DFT results

Formula  Symmetry  Case  expt.  Theory  Remark  Result
PbZnSSe  No. 156  -  -  PBE+D3(BJ)  doubtful: the gap is so narrow that the bands may be inverted  hole mass (harmonic mean over directions) 0.307 m_e
B1 barium selenide  -  [111] axis strained uniaxially by +1.2%  -  PET-OMat-S (machine-learned potential)  -  energy relative to the unstrained cell 0.658 meV/atom; uniaxial stress, positive in tension 0.484 GPa
VTiCN  No. 160  [1-100] axis strained uniaxially by -2%  -  RPBE  -  density of states within about 0.2 eV of the Fermi level 0.399 states/eV per atom; mean Fermi velocity 4.408 10⁵ m/s
HfSiO4 (hafnium silicate)  No. 119  -  HfSiO4 (amorphous): band gap 6.0 eV  GW (G0W0 from PBE)  -  calculated band gap 6.1 eV
ScNbSe4  No. 187  (0001) in-plane biaxial strain of +2.4%  -  r²SCAN  -  density of states within about 0.2 eV of the Fermi level 1.118 states/eV per atom
NaCl-type magnesium telluride  -  -  MgTe (phase not stated): band gap 3.49 eV  GGA-PBEsol  -  calculated band gap 0.4 eV
wurtzite gallium nitride  No. 186  -  volume 11.52 Å³/atom (diffraction)  GGA-PBE  -  volume 12 Å³/atom
CuLaNb2O7  No. 119  -  -  GGA-PBEsol  -  density 5.869 g/cm³; mean distance to the nearest neighbour 2.011 Å; lattice constant a 3.853 Å; lattice constant c 19.07 Å; mean distance from the Cu site to its 4 nearest neighbours 2.044 Å
Li8GeO6  P63cm  -  a = 5.501, c = 10.722 Å (diffraction)  GGA-PBEsol  -  lattice constant a 5.481 Å; lattice constant c 10.71 Å; density 2.673 g/cm³; mean distance to the nearest neighbour 1.882 Å; shortest distance from Ge to its first shell of neighbours 1.760 Å; longest distance from Ge to its first shell of neighbours 1.804 Å
K2SeBr6 (potassium hexabromoselenate)  No. 225  [111] axis strained uniaxially by -2%  unstrained K2SeBr6 (Fm-3m): volume 30.91 Å³/atom (diffraction)  r²SCAN  -  volume 32 Å³/atom
CsMgBi  No. 129  -  -  PBEsol+SOC  -  elastic constant C44 6.82 GPa; Poisson's ratio (Hill average) 0.235; longitudinal speed of sound in a polycrystal 2.339 km/s; transverse speed of sound in a polycrystal 1.377 km/s; elastic Debye temperature 135.7 K
Li2NbSe2  No. 115  (001) biaxial strain, ε∥ = +2.4%, ε⊥ = 0  -  LDA  -  density of states within about 0.2 eV of the Fermi level 0.792 states/eV per atom
Zr7P4O8  No. 2  [010] axis strained uniaxially by +0.5%  -  SevenNet-0 (machine-learned potential)  -  volume 17 Å³/atom
cubic perovskite strontium hafnate  -  -  -  MACE-MPA-0 (machine-learned potential)  -  bulk modulus 164 GPa
zinc metagermanate ilmenite  -  uniaxial strain ∥ [1-100]: +2%, transverse dimensions constant  -  GGA-PBE  -  mean electron effective mass 0.20 m_e
SiO2 (silica)  No. 182  (0001) in-plane biaxial strain of -1.2%  unstrained SiO2 (P3121): volume 12.58 Å³/atom (diffraction)  GGA-PBE  -  volume 16 Å³/atom